DFT results

Al$_{4}$NAs$_{3}$ (Amm2), +3% biaxial strain in the (010) plane, other dimensions held by r2SCAN-L → strain-induced change in total energy 18.43 meV per atom, direction-averaged in-plane stress σ$_{ip}$ (positive for tension) 5.010 GPa
2H-BaNiO3 (P63/mmc) by HISS+SOC → cell volume per atom 13.0 Å³ per atom [observed: volume = 13.20 Å³/atom (diffraction)]
Mg4TaNbN6 (Cm) by r2SCANh → theoretical band gap E$_{g}$ 3.88 eV
Ga$_{4}$Ti$_{2}$Lu (I4/mmm), +1.2% uniaxial strain along [001] by DFT (PBEsol) → cell volume per atom 16.9 Å³ per atom
InNi$_{2}$Ti$_{3}$ (P4/mmm) by DFT-LDA → electronic density of states near the Fermi level (within about 0.4 eV) 1.159 states/eV per atom
BaGe$_{2}$Br$_{6}$ (C2/m) by rVV10 → m$_{e}$* 0.52 m_e
MgLaCo2P2 (P-3m1) by HSE06 hybrid DFT → lowest Γ-point phonon frequency excluding acoustic modes (imaginary reported as negative) 104.3 cm^-1
Pt$_{2}$SnS$_{2}$Te$_{3}$Se (Cm) by rVV10 → cell volume per atom 25.0 Å³ per atom
cubic BAs (F-43m) by AM05 → cell volume per atom 13.6 Å³ per atom [observed: volume = 13.63 Å³/atom (diffraction)]
PtAgAs (F$\bar{4}$3m) by HSE06 hybrid DFT → cell volume per atom 19.1 Å³ per atom
Mo3WO6 (R3) by DFT-LDA (remark: doubtful: it includes the strain energy of another functional's geometry) → ΔE$_{f}$ -2.13 eV/atom
CuTaGe (P4/nmm) by DFT (PBEsol) → electronic density of states near the Fermi level (within about 0.2 eV) 0.208 states/eV per atom, modulus of rigidity (Hill average) 76.56 GPa, Young's modulus E in the Hill approximation 202.8 GPa, elastic tensor component C$_{11}$ 269.0 GPa, elastic tensor component C$_{12}$ 184.1 GPa, elastic tensor component C$_{13}$ 135.2 GPa
TiSi$_{2}$C$_{3}$ (P6$_{3}$mc) by SOGGA11 → lowest Γ-point phonon frequency excluding acoustic modes (imaginary reported as negative) 17.75 cm^-1, mean high-frequency relative permittivity 11.18, n$_{avg}$ (long-wavelength limit, mean over directions) 3.344
wurtzite AlN, -3.6% biaxial strain in the (10-10) plane by r2SCAN meta-GGA → c 4.796 Å, crystallographic density D$_{x}$ 3.446 g/cm3, average nearest-neighbor distance ⟨d$_{NN}$⟩ 1.856 Å, min. N–1NN distance 1.856 Å, largest N–ligand distance in the first coordination shell 1.871 Å, (10$\bar{1}$0) out-of-plane strain 2.338 % [observed: unstrained AlN (hcp, P63mc): a = 3.11, c = 4.975 Å; unstrained AlN (hexagonal, P63mc): density = 3.26 g/cm³ (theoretical)]
NiRh$_{2}$ZnC (P4/mmm) by r2SCAN meta-GGA → ΔE$_{f}$ -0.14 eV/atom
Al$_{2}$Ca$_{3}$Te$_{6}$ (R3) by r2SCAN+D4 → harmonic mean of the directional hole effective masses 1.225 m_e